DFT results

Calculations on ordered Zn0.5Hg0.5S in P-4m2 with Stillinger-Weber (force field) yield a C44 of 19.69 GPa, a Poisson's ratio (Voigt–Reuss–Hill average) of 0.371, a longitudinal wave velocity of the polycrystalline aggregate of 4.164 km s⁻¹, a transverse sound velocity vt of the polycrystalline aggregate of 1.884 km s⁻¹ and a Debye characteristic temperature from elastic data of 224.7 K. With PBE, we obtain for InVP2Br2 in P-6m2 a density of states N(E) averaged over approximately EF ± 0.2 eV of 0.580 states/eV per atom. With PBE+D3(BJ), we obtain for GeBi2I2 in R-3m (-1.2% biaxial strain in the (0001) plane) a lattice strain Δd/d0 of the (0001) planes of 0.954 %. Calculations on Pb2ZnO3 in C2/m (on the lattice of Sn2ZnO3) with PBEsol+D3(BJ) yield a directionally averaged hole effective mass (harmonic mean) of 0.916 m_e. With PBE, we obtain for Li2TaNbO6 in R-3 (-1% biaxial strain in the (10-10) plane) a calculated bandgap energy of 2.8 eV. Calculations on BaSrFeBiO6 in F-43m (+0.5% uniaxial strain along [110]) with PBEsol (remark: not the ground state) yield an atomic volume of 14 Å3/atom. With PET-OMat-S (machine-learned potential), we obtain for GaY2BN4 in Cm an atomic volume of 16 Å3/atom. With PBE, we obtain for Hf3SiO8 in Pmm2 a heat of formation of -3.1 eV per atom. Calculations on ordered InP0.5As0.5 in P-4m2 with SevenNet-l3i5+D3(BJ) (machine-learned potential) yield an atomic volume of 27 Å3/atom. Calculations on KNaTiO3 in C2/c (+3% uniaxial strain along [010], other dimensions held) with PBEsol (remark: doubtful) yield an electron effective mass m* of 3.25 m_e. With PBE+D3(BJ), we obtain for ordered In0.75Ga0.25Se in P3m1 (-2% biaxial strain in the (0001) plane) an a of 3.875 Å, a c lattice constant of 16.75 Å, a theoretical density of 5.566 g cm⁻³, a mean nearest-neighbor separation of 2.595 Å, a min. In–1NN distance of 2.614 Å and a first-shell In bond distance (max.) of 2.774 Å. Calculations on α-gallium nitride (+1.2% biaxial strain in the (0001) plane) with r2SCAN yield a calculated bandgap energy of 2.2 eV. Experimentally, unstrained GaN (wurtzite, P63mc) has a band gap of 3.4 eV (optical). Calculations on thallium(I) chloride in Fm-3m (+2.25% shear strain between [110] and [001]) with PBE yield a mean nearest-neighbor separation of 3.261 Å, a min. Cl–1NN distance of 3.261 Å and a first-shell Cl bond distance (max.) of 3.261 Å. With PBEsol, we obtain for a two-dimensional (2D) nanosheet of Ge4P2BrCl (+6% uniaxial strain in its plane, at right angles to a shortest lattice vector) an in-plane strain perpendicular to the loading direction of -0.642 %. Calculations on HfSn2 in P6222 (+1.2% biaxial strain in the (0001) plane) with r2SCAN+SOC yield an atomic volume of 23 Å3/atom. With LDA, we obtain for ruthenium(IV) oxide in Fm-3m (remark: doubtful: it includes the strain energy of another functional's geometry) an energy relative to the rutile phase of 151.7 meV atom⁻¹. With SCAN, we obtain for AlWMo2 in P2/m a density of states N(E) averaged over approximately EF ± 0.2 eV of 0.633 states/eV per atom and a mean Fermi speed of 4.416 10⁵ m/s. Calculations on rock-salt indium nitride in Fm-3m with LDA yield a heat of formation of 0.0 eV per atom. Experimentally, InN (P63mc) has a formation enthalpy of -4.8 kcal/mol, or -0.104 eV/atom (298 K). With PBE+D3(BJ), we obtain for VHfTaSe6 in P3m1 (+1.5% biaxial strain in the (0001) plane) a lattice strain Δd/d0 of the (0001) planes of -0.911 %. With LAK, we obtain for antiperovskite Co3GaN a magnetization M of 0.8 μ_B/atom. Calculations on PbTi2GeO6 in P4mm with rev-vdW-DF2 yield a heat of formation of -2.4 eV per atom. Calculations on YPbPS in P4/mmm with MACE-MPA-0 (machine-learned potential) yield a C44 of 23.41 GPa. With PBEsol, we obtain for HfSn3O8 in C2/m (+0.8% biaxial strain in the (001) plane) a first-shell Hf bond distance (max.) of 2.078 Å and a lattice strain Δd/d0 of the (001) planes of -1.018 %. With PBEsol, we obtain for NbTi3Si3Ge in Pm a density of states N(E) averaged over approximately EF ± 0.2 eV of 0.595 states/eV per atom.